Calculated properties

W4S5Se3 [Pm], Pm order with 35% unlike pairs | r²SCAN0 | calculated band gap 2.16 eV
TaW2Mo [F-43m] | r²SCAN | calculated band gap 0.00 eV
cotunnite (PbCl2) [Pnma] | r²SCAN | calculated band gap 4.31 eV [expt.: band gap 4.88 eV (orthorhombic, 298 K)]
Ga3P2Sb [I-4m2], -3% biaxial strain in the (110) plane | PBEsol | calculated band gap 0.30 eV [expt.: Ga3P2Sb (alloy, F-43m): band gap 1.65 eV (film)]
Li2RhAl [F-43m], +1.2% uniaxial strain along [110] | PBEsol | calculated band gap 0.00 eV
Mg4SSeTe2 [Pm], at 1.5 GPa | HSE06@PBE | calculated band gap 2.70 eV
zirconium silicate (ZrSiO4) [F-43m] | HSE06 | calculated band gap 6.39 eV [expt.: ZrSiO4 (amorphous): band gap 6.0 eV]
CdZn3O4 [Pm], +3% biaxial strain in the (001) plane, other dimensions held | PBE | calculated band gap 0.24 eV [expt.: CdZn3O4 (alloy, P63mc): band gap 2.46 eV (film, near-band-edge luminescence)]
scandium aluminate (ScAlO3) [R3m] | r²SCAN | calculated band gap 4.56 eV
ZrSi2Ge3 [I-4m2] | SCAN | calculated band gap 0.00 eV
YSc2B2N5 [Immm] | PBEsol | calculated band gap 0.00 eV
cesium chloride (CsCl) [P63/mmc] | HSE06@PBE | calculated band gap 5.75 eV [expt.: CsCl (Pm-3m): band gap 8.3 eV]
Sn2GeSi [R3m] | PBEsol0 | calculated band gap 1.05 eV
Cd4HgSe5 [Imm2] | PBEsol (remark: doubtful: the gap is so narrow that the bands may be crossed or inverted) | calculated band gap 0.14 eV
zinc gallium selenide (ZnGa2Se4) [I-4], on the lattice of ZnIn2Se4 | PBE | calculated band gap 1.01 eV [expt.: unstrained ZnGa2Se4 (defect chalcopyrite, I-4): band gap 2.2 eV (298 K, approximate)]
yttrium oxychloride (YOCl) [P4/nmm] | SCAN | calculated band gap 5.57 eV
hexagonal gallium phosphide, +3% biaxial strain in the (0001) plane | HSE06@PBE | calculated band gap 1.44 eV [expt.: GaP (P63mc): band gap 2.19 eV (nanostructure, film, 10 K, photoluminescence excitation)]
Pb4Nb2O9 [P-3m1], at 4 GPa | r²SCAN | calculated band gap 2.39 eV
Zn3SSeTe [P3m1] | HSE06 | calculated band gap 1.32 eV
In2Ga3AlP6 [P3m1] | PBE0@PBE | calculated band gap 2.30 eV
La4CuAlO8 [C2/m], -1.2% biaxial strain in the (010) plane | PBE+U | calculated band gap 0.84 eV
Li3Ni4NbO8 [C2/m], spins alternating (010) planes | PBE | calculated band gap 0.00 eV
Ta2MnFe [P4/mmm] | LAK | calculated band gap 0.00 eV
KPd2O3 [R-3m], -0.5% biaxial strain in the (0001) plane | PBEsol | calculated band gap 0.26 eV
GaAlCO [P3m1] | LAK | calculated band gap 0.00 eV
Ta5Ge3 [I4/mcm], +1% uniaxial strain along [110] | PBEsol | calculated band gap 0.00 eV [expt.: unstrained Ta5Ge3 (α, I4/mcm): band gap 0 eV (metallic, no gap)]
LuAuGe [P63mc] | PBE+SOC | calculated band gap 0.00 eV
Mg2Pb3Se5 [I4/mmm], +1.6% uniaxial strain along [100], other dimensions held | HSE03 | calculated band gap 0.98 eV
Ga3SbN4 [P3m1] | HSE06 | calculated band gap 0.00 eV
W2ZrC3 [P-3m1] | LAK | calculated band gap 0.00 eV
ScInN2 [P3m1], -3% biaxial strain in the (0001) plane | PBEsol | calculated band gap 1.43 eV
LiLaV2O7 [I-4m2], +3% uniaxial strain along [110] | LDA | calculated band gap 0.24 eV